According to MS2, rhombohedral Ga2CS [R3m] (ε = +2% along [0001], all other strain components zero) has an effective mass of electrons of 0.33 mₑ.

In the lab, WS2 (single layer, P63/mmc) shows a hole mass of 0.4 m_e (monolayer, film, 110 K, ARPES). At the MS2 level, rhombohedral tungsten disulfide (biaxial ε∥ = -2.4%, (0001) plane) shows a hole eff. mass (directional harmonic avg.) of 0.734 mₑ.

According to PET-OMAD-S (machine-learned potential), orthorhombic BAl3Sb4 [Pmm2] has a V/N of 25.9 Å3/atom.

At the GGA-PBEsol level, a sheet of InGaS2 (remark: doubtful) shows a hole eff. mass (directional harmonic avg.) of 3.098 mₑ.

According to SCAN, monoclinic AlIn3Cu4O8 [P2/m] (external pressure of 6 GPa) (remark: doubtful) has a hole eff. mass (directional harmonic avg.) of 3.115 mₑ.

According to HSE06@PBE, a sheet of InGaSe2 (remark: doubtful) has an EA of 3.83 eV.

According to PET-OMat-S+D3(BJ) (machine-learned potential), hexagonal FeNaN [P63mc] (under biaxial strain of +1% in the (10-10) plane, other dimensions fixed) has a lowest optical phonon frequency at Γ (imaginary shown as negative) of 51.72 1/cm.

According to GGA-PBEsol, mikasaite (Fe2S3O12) (biaxial ε∥ = -2%, (0001) plane) has an out-of-plane strain ε⊥ for the (0001) orientation of 1.728 %.

At the rSCAN level, tetragonal Bi2DyO4I [P4/mmm] shows a net magnetization of 0.62 μB per atom.

At the DFT-LDA level, hexagonal RuHfN2 [P-6m2] shows a V/N of 10.4 Å3/atom.

According to GGA-PBE, tetragonal HgCu2SiSe4 [I-4] has a formation energy of -0.26 eV atom⁻¹.

At the GGA-PBEsol level, YSc2AlN4 [Cccm] (remark: doubtful: it includes the strain energy of another functional's geometry) shows an energy difference ΔE with respect to the I4/mmm ordered configuration of 21.49 meV/atom.

According to PBE+D2, 3R-molybdenum disulphide has a calculated minimum vertical band gap of 1.770 eV.

According to GGA-PBE, cubic TiPbBa2O6 [Fm-3m] (remark: doubtful) has a lowest optical phonon frequency at Γ (imaginary shown as negative) of -43.40 1/cm.

According to RPBE, cubic CdY2Se4 [Fd-3m] (external pressure of 0.5 GPa) has an effective mass of electrons of 0.17 mₑ.

At the SevenNet-0 (machine-learned potential) level, rhombohedral Co2CrTiSb2 [R3m] (uniaxial [11-20] strain of +1.5%) shows a total energy per atom referenced to zero strain of 1.072 meV/atom and a σ (uniaxial, tension positive) of 1.397 GPa.

According to GGA-PBE, orthorhombic Fe2TiHfH2 [Amm2] (biaxial ε∥ = -1.6%, (001) plane) has a lattice parameter along the a axis of 4.128 Å, a unit cell dimension b of 2.938 Å, a cell parameter along the c axis of 10.11 Å, a volumetric mass density of 9.214 g cm⁻³, an avg. NN distance rNN of 1.854 Å and a shortest Hf nearest-neighbour distance of 2.089 Å.

Experimentally, HgS (cinnabar, P3121) has a bulk modulus of 19.4 GPa (diamond-anvil powder XRD). According to DFT-LDA, metacinnabar (mercury sulfide) has a bulk elastic modulus of 67 GPa.

At the GGA-PBE level, tetragonal Zn3Cd2O5 [I-4m2] shows a V/N of 14.1 Å3/atom.

According to GGA-PBE, monoclinic NbHf3C2N2 [Cm] (uniaxial [001] strain of -3%) has a lattice parameter along the a axis of 10.78 Å, a unit cell dimension b of 3.241 Å, a cell parameter along the c axis of 5.411 Å, a volumetric mass density of 12.11 g cm⁻³, an avg. NN distance rNN of 2.227 Å and a shortest Nb nearest-neighbour distance of 2.183 Å.

At the SCAN level, orthorhombic MoWSn2Se8 [Imm2] (uniaxial [001] strain of -2.4%) shows a DOS near EF (about ±0.4 eV) of 0.214 states/eV per atom.

At the PBE+U level, tetragonal Tl10Os3Eu2 [P4/mbm] shows a maximum site-projected spin moment of 6.730 μ_B.

According to GGA-PBE, monoclinic Ga4CaO7 [C2/c] (biaxial ε∥ = +2%, (001) plane) has a total energy per atom referenced to zero strain of 5.709 meV/atom and an average in-plane stress (σxx + σyy)/2 (tensile > 0) of 3.143 GPa.

At the GGA-PBE level, rhombohedral AlIn2N3 [R3] shows a volumetric mass density of 5.873 g cm⁻³, an avg. NN distance rNN of 2.010 Å, a lattice parameter along the a axis of 5.919 Å, a cell parameter along the c axis of 16.70 Å and a ⟨d⟩ from the In site to its 4 NNs of 2.169 Å.